DFT results

Rb₂CoNi₃F₁₀ (P-1) | r2SCAN | total magnetic moment per atom 0.56 Bohr magnetons per atom
Li₂PdIn (F-43m) | SCAN | volume 15.8 Å³ per atom
Nb5Pt3Si8 (Pm) | PET-OMAD-S (machine-learned potential) | E_form -0.56 eV atom⁻¹
SnOS (P4/nmm) | LDA | density of electronic states g(E) within roughly 0.2 eV on either side of the Fermi level 0.473 states/eV per atom
HgSnS₂ (P4/mmm) | PBEsol | density of electronic states g(E) within roughly 0.2 eV on either side of the Fermi level 0.233 states/eV per atom | mean magnitude of the group velocity on the Fermi surface 8.273 10⁵ m/s
NbMoO₄ (Cmmm), lattice fixed to that of NbTiO₄ | LDA | calculated band gap Eg 0.00 eV
AlTa (P3m1) | PET-OMAD-S (machine-learned potential) | E_form -0.03 eV atom⁻¹ [experiment: AlTa (phase not stated): formation enthalpy = -19.2 kcal/mol, or -0.416 eV/atom (298 K)]
SnGe₂S₃ (Immm) | PBEsol | D_calc 4.857 g/cm3 | nearest-neighbor distance averaged over all atoms 2.675 Å | unit-cell edge length a 3.854 Å | cell parameter along the b axis 5.485 Å | c-axis length 11.65 Å | mean S-site bond distance (CN = 6) 2.739 Å
PbAlGeH (P3m1), +3% uniaxial deformation along [0001], cell otherwise fixed | LDA | calculated band gap Eg 0.00 eV
CdPbSSe (R3m), +0.8% biaxial strain in the (0001) plane | PBE | calculated band gap Eg 0.69 eV
α-Ga2O3 (R-3c), at 3 GPa | PBEsol | calculated band gap Eg 2.89 eV [experiment: Ga2O3 (α, corundum, R-3c) at ambient pressure: band gap = 5.1 eV]
HfZrMo4 (F-43m), -3% uniaxial strain along [001], other dimensions held | PBE | nearest-neighbor distance averaged over all atoms 2.785 Å | shortest bond length from Hf to its first coordination sphere 3.069 Å | maximum distance from Hf to its first-shell neighbors 3.254 Å
CoPtSi₄ (R-3m), lattice fixed to that of CoNiSi₄ | SCAN | calculated band gap Eg 0.00 eV
TaW₂Mo₂C₅ (P3m1), shear strain of +3% between the [1-100] and [0001] directions | PBE | nearest-neighbor distance averaged over all atoms 2.176 Å | shortest bond length from Mo to its first coordination sphere 2.149 Å | maximum distance from Mo to its first-shell neighbors 2.251 Å
TaTiGeSi₃ (C2) | LDA | density of electronic states g(E) within roughly 0.2 eV on either side of the Fermi level 0.276 states/eV per atom
ZnSnPAs (I2₁2₁2₁) | HSE06@PBE | calculated band gap Eg 0.84 eV
SnGePCl, two-dimensional (2D) nanosheet | LAK | ionization potential (IP) 5.77 eV
InSe, sheet | r2SCAN | ionization potential (IP) 6.23 eV
HfZrGe4Si2O16 (C2/m), -2.25% biaxial strain in the (001) plane | PET-MAD-S 1.6 (machine-learned potential) | strain energy Es 12.12 meV per atom | half-trace of the in-plane stress tensor (compression negative) -8.947 GPa
ZrHfO₄ (P4/mmm) | PBEsol (remark: doubtful: it includes the strain energy of another functional's geometry) | E_form -3.51 eV atom⁻¹
orthorhombic iron disulfide, uniaxial strain ∥ [001]: -1.6% | LDA | lowest zone-centre optic mode frequency (negative when imaginary) 214.2 cm⁻¹
zinc-blende vanadium nitride (F-43m) | r2SCAN (remark: not the ground state) | total magnetic moment per atom 0.62 Bohr magnetons per atom
RbLaS₂ (R-3m), +2% biaxial strain parallel to (0001) | PBE | unit-cell edge length a 4.411 Å | c-axis length 22.71 Å | D_calc 3.755 g/cm3 | nearest-neighbor distance averaged over all atoms 3.067 Å | shortest bond length from La to its first coordination sphere 2.944 Å | maximum distance from La to its first-shell neighbors 2.944 Å [experiment: unstrained RbLaS2 (R-3m): a = 4.292, c = 22.89 Å (Guinier powder diffraction)]
hexagonal tungsten mononitride (P-6m2) | PBEsol | volume 10.1 Å³ per atom [experiment: volume = 10.23 Å³/atom (diffraction)]